DFT (r2SCAN) predicts that Sr(ClO<sub>2</sub>)<sub>2</sub> (space group Amm2) has an electronic dielectric constant of 2.82, a minimum optical phonon frequency at q = 0 of -218 cm⁻¹ and a max. Gamma-point phonon frequency (incl. LO/TO splitting) of 898 cm⁻¹.
DFT (r2SCAN) predicts that Cs<sub>3</sub>AsO<sub>4</sub> (space group Pnma) has an electronic dielectric constant of 2.81.
DFT (r2SCAN) predicts that chalcopyrite BeCN<sub>2</sub> has an electronic dielectric constant of 4.60, a minimum optical phonon frequency at q = 0 of 628 cm⁻¹, a max. Gamma-point phonon frequency (incl. LO/TO splitting) of 1252 cm⁻¹ and an average polar-mode frequency ⟨ω⟩ of 935 cm⁻¹.
DFT (r2SCAN) predicts that BaO (space group P4/nmm) has an electronic dielectric constant of 4.30, a minimum optical phonon frequency at q = 0 of 116 cm⁻¹ and a max. Gamma-point phonon frequency (incl. LO/TO splitting) of 455 cm⁻¹. As measured, BaO (Fm-3m) has an electronic permittivity of 3.83.